Computed values

Task: estimate the r2SCAN result for Ga1 N1 Sc3 [#221].
Answer: mean atomic volume 17 Å3/atom

Task: estimate the r2SCAN result for Na3 O9 Re1 Ti2 [#14] (no spin).
Answer: mean atomic volume 11 Å3/atom

Q: What does r2SCAN give for F2 S3 Si1 Sr2 [#62]?
A: The mean atomic volume is 20 Å3/atom.

Task: estimate the r2SCAN result for ThOsP [P4/nmm].
Answer: mean atomic volume 20 Å3/atom

Task: estimate the r2SCAN result for B2 ScPt [#221].
Answer: mean atomic volume 18 Å3/atom
In experiments on it, the volume is 17.48 Å³/atom (diffraction).

Task: estimate the r2SCAN+U result for Mn1 Ni3 O4 [#65].
Answer: mean atomic volume 10 Å3/atom

Task: estimate the r2SCAN result for Al2 Ga3 O12 Sc3 [#230].
Answer: mean atomic volume 10 Å3/atom

Q: What does r2SCAN+D4 give for Ge1 Hf1 Te1 [#129]?
A: The mean atomic volume is 23 Å3/atom.
Measurements on it find a volume of 21.22 Å³/atom (diffraction).

Task: estimate the r2SCAN result for Li3 Pd1 Si1 [#160].
Answer: mean atomic volume 14 Å3/atom

Task: estimate the r2SCAN result for Ni3Be2Si4 [I4/mmm].
Answer: mean atomic volume 12 Å3/atom

Q: What does r2SCAN give for Rh1 Si1 Sr1 [#198]?
A: The mean atomic volume is 23 Å3/atom.

Task: estimate the r2SCAN result for Ge3 Pt4 Zn5 [#111].
Answer: mean atomic volume 17 Å3/atom

Task: estimate the r2SCAN result for Au1 Ba1 Li1 Sb2 [#129].
Answer: mean atomic volume 27 Å3/atom

Task: estimate the r2SCAN result for B1 H4 K1 [#156].
Answer: mean atomic volume 12 Å3/atom
Experiment gives B1 H4 K1 (P42/nmc) a volume of 12.01 Å³/atom (diffraction).

Task: estimate the r2SCAN result for As1 Nb1 O5 [#85].
Answer: mean atomic volume 13 Å3/atom

Q: What does r2SCAN+rVV10 give for LiGeI3 [P1]?
A: The mean atomic volume is 33 Å3/atom.

Q: What does r2SCAN give for ThCoIn5 [P4/mmm]?
A: The mean atomic volume is 23 Å3/atom.

Task: estimate the r2SCAN+rVV10 result for Cr1 Rb1 Se4 Sn1 [#6].
Answer: mean atomic volume 29 Å3/atom

Task: estimate the HSE06+D3 result for B1 P1 S4 [#23].
Answer: mean atomic volume 21 Å3/atom
Experiment gives B1 P1 S4 (I222) a volume of 22.15 Å³/atom (diffraction).

Q: What does r2SCAN give for Mo1 Rh1 Ti2 [#225]?
A: The mean atomic volume is 15 Å3/atom.

Q: What does r2SCAN give for Mg2 Pd1 Pt1 [#139]?
A: The mean atomic volume is 16 Å3/atom.

Q: What does r2SCAN give for Ge19 Rh30 Sc6 [#174]?
A: The mean atomic volume is 15 Å3/atom.

Q: What does r2SCAN+rVV10 give for Sr1 Te3 [#63]?
A: The mean atomic volume is 33 Å3/atom.

Task: estimate the r2SCAN+rVV10 result for CdTe [P6422].
Answer: mean atomic volume 31 Å3/atom
When CdTe (F-43m) is measured, the volume is 34.01 Å³/atom (diffraction).